First-principles data

orthorhombic potassium cyanide in Pmmn, No. 59 / revTPSS / lattice constant a: 4.241 Å / lattice constant b: 6.217 Å / lattice constant c: 5.333 Å [expt.: a = 4.2 Å (neutron diffraction, on the paper's own axes)]
beta-triniobium octabromide / HSE06+D3 (remark: in its own antiferromagnetic order) / net magnetic moment: 0.00 μB per atom
hexagonal Bi₂Ge₃O₉ in P6₃/m, No. 176 / optB86b-vdW / elastic constant C33: 80.6 GPa / elastic constant C44: 26.3 GPa / elastic constant C66: 42.7 GPa
ScAu in Pm-3m / PBE0 / formation energy: -0.81 eV per atom [expt.: formation enthalpy -152 kJ/mol]